Simulation summary

compound; space group; system; method; remark; result; experimental value
Ga3PAs2; I4/mmm; on the lattice of In3PAs2; HSE06; -; computed energy gap 0.00 eV; -
L12 Fe3Ge; -; -; LDA; -; V/N 11.1 Å³/atom; Fe3Ge (P63/mmc): volume 12.21 Å³/atom (diffraction)
tetragonal TaPd; P4/nmm, tetragonal; +3% biaxial strain in the (001) plane; r2SCAN; without LO-TO splitting; top zone-centre optical mode 182 cm-1; -
monoclinic InGaBAlSb4; Pm, monoclinic; -; PBEsol; -; lowest zone-center optical phonon frequency (negative if imaginary) 29.17 cm-1; -